## strontium dicarbide (C2/m, monoclinic)
DFT-r2SCAN results
volume: 19 Å³ per atom
expt.: SrC2 (I4/mmm): volume 19.09 Å³/atom (diffraction)

## YFeGa (P4/nmm, tetragonal)
MACE-MPA-0 (machine-learned potential) results
elastic stiffness c11: 97.57 GPa
elastic stiffness c12: 26.93 GPa
elastic stiffness c13: 52.59 GPa
elastic stiffness c33: 89.13 GPa
elastic stiffness c44: -365.2 GPa

## NiAl₂ (Fm3̄m, cubic)
HSEsol results
theoretical band-gap energy: 0.0 eV

## MnNiP (P4/nmm)
DFT-PBEsol results
average DOS within approximately ±0.2 eV of the Fermi level: 0.525 states/eV per atom
spin polarization P close to the Fermi level: -71.94 %
maximum site-projected spin moment: 2.106 μB
MAE (positive for easy axis): -0.089 meV atom⁻¹
magneto-crystalline anisotropy energy (MAE) per volume (positive values favour an easy axis): -1.290 MJ/m³
orbital magnetic moment of the most magnetic element: 0.006 μB

## PdAu₂Zn₅ (I4/mmm, tetragonal)
optB86b-vdW results
average DOS within approximately ±0.2 eV of the Fermi level: 0.215 states/eV per atom

## ordered AlP₀.₈As₀.₂ (R3̄m, rhombohedral)
PET-OMAD-S (machine-learned potential) results
elastic stiffness c44: 64.24 GPa
Hill-averaged Poisson ratio: 0.299
longitudinal wave velocity of the polycrystalline aggregate: 6.930 km s⁻¹
shear sound speed (polycrystalline): 3.710 km s⁻¹
ΘD (elastic): 486.5 K

## Fe₂Ni₃Cu (P4/mmm, tetragonal), ε_biax = +1.5% in the (110) plane
OFR2 results
average DOS within approximately ±0.2 eV of the Fermi level: 0.681 states/eV per atom
spin polarization P close to the Fermi level: -47.20 %
maximum site-projected spin moment: 2.651 μB

## beta-SnSe (Cmcm)
r2SCAN+rVV10 results
volume: 27 Å³ per atom
expt.: SnSe (Fm-3m): volume 27.27 Å³/atom (diffraction)

## ZrSnSe₂Te₂ (P3̄m1, trigonal)
vdW-DF3-opt1 results
average DOS within approximately ±0.2 eV of the Fermi level: 0.315 states/eV per atom

## Zr2Pt2GaBi (I-42d), +2% biaxial strain in the (110) plane
DFT-PBEsol results
volume: 21 Å³ per atom

## Y3TaO7 (Cmcm), -3% biaxial strain in the (010) plane
DFT-HSE06 results
theoretical minimum vertical band gap: 4.928 eV

## Na₂YSbO₄ (P2/m, monoclinic)
OFR2 results
heat of formation: -2.1 eV per atom

## Na₂AlH₅ (P4/mmm, tetragonal), ε_biax = +3.6% in the (110) plane
DFT-HSE06 results
out-of-plane strain normal to (110): -3.407 %

## Rb₂In₂As₂O (C2/m, monoclinic)
PBEsol+D3(BJ) results
heat of formation: -0.8 eV per atom

## Pb₂Cd₃S₃Se₂ (R3m, rhombohedral)
SOGGA results
hole effective mass (harmonic mean over directions): 0.365 m_0

## InCr₄NiSe₈ (F4̄3m, cubic), under uniaxial strain of +1.5% in the [001] direction
DFT-r2SCAN results
mass density: 5.630 g/cm3
mean nearest-neighbor separation: 2.504 Å
shortest center-to-vertex distance in the In coordination polyhedron: 2.561 Å
d_max from In to its first coordination shell: 2.561 Å
average lateral strain: -0.589 %